α-GeTe in R3m, -1.6% biaxial strain in the (0001) plane by DFT (PBEsol) => out-of-plane strain normal to (0001) 1.508 %
Sr6CN2Te in P4/mmm by HSE06 hybrid DFT => computed minimum vertical band gap 0.621 eV
ordered W0.5Mo0.5 in #67, -1% (010) biaxial strain by EAM (force field) (remark: without LO-TO splitting) => maximum zone-center phonon frequency (no LO-TO splitting) 282 1/cm
Sn2NBr, sheet, +1.6% uniaxial strain in its plane, at right angles to a shortest lattice vector, other dimensions held by PET-OMAD-S+D3(BJ) (machine-learned potential) => E_strain 1.018 meV per atom, 2D uniaxial stress σ (positive in tension) 0.952 N/m
Mn2BiBr in P3m1 by r2SCAN meta-GGA (remark: doubtful: it includes the strain energy of another functional's geometry) => ΔHf -0.26 eV atom⁻¹
monoclinic potassium hexachlorostannate(IV), +0.8% (010) biaxial strain by r2SCAN meta-GGA (remark: doubtful) => hole conductivity effective mass (directional harmonic mean) 2.762 m₀
CoCuAl2 in Fm-3m by DFT (PBE) => crystallographic density Dx 5.892 g/cm3, average distance from each atom to its closest neighbor 2.528 Å, lattice constant a 5.837 Å, ⟨dNN⟩ (Cu site, 8-fold coordination) 2.528 Å
WMoSe2Te2 in Cm, -1.2% uniaxial strain along [010] by rev-vdW-DF2 => largest Mo–ligand distance in the first coordination shell 2.731 Å, average Poisson strain 0.239 %
CdTiO3 in R3c by PBE+U (remark: doubtful: it includes the strain energy of another functional's geometry) => total-energy difference E − E_Imma -8.52 meV per atom
CoCuIn2 in #187, at 6 GPa by PW91 => D(E) averaged from about 0.2 eV below to about 0.2 eV above EF 0.670 states/eV per atom
Pr2Ni2In in #127 by DFT (PBE) => atomic volume 22.1 Å^3/atom
Al2Ti in #225 by DFT (PBEsol) => atomic volume 19.4 Å^3/atom [measured: Al2Ti (Cmmm): volume 16.09 Å³/atom (diffraction)]
InB5N3P3 in P3m1 by r2SCAN meta-GGA => D(E) averaged from about 0.4 eV below to about 0.4 eV above EF 0.090 states/eV per atom
copper by DFT-LDA => D(E) averaged from about 0.2 eV below to about 0.2 eV above EF 0.277 states/eV per atom, average vF 11.57 10⁵ m/s, VRH shear modulus G 70.85 GPa, modulus of elasticity (Hill average) 190.1 GPa, elastic constant C11 248.5 GPa, elastic constant C12 175.4 GPa [measured: shear modulus 45.5 GPa (polycrystal, 293 K), Young's modulus 120 GPa (293 K, soft), C11 168.4 GPa (single crystal, 300 K, adiabatic), C12 122.1 GPa (fcc)]
TiTa in #65 by r²SCAN+SOC => total density of states (TDOS) at EF 1.667 states/eV per atom, average vF 3.501 10⁵ m/s
ordered Ge0.5SiSn0.5C in #156, +2.25% (0001) biaxial strain by DFT (PBEsol) => E_strain 12.53 meV per atom, avg. in-plane stress (+ = tension) 5.632 GPa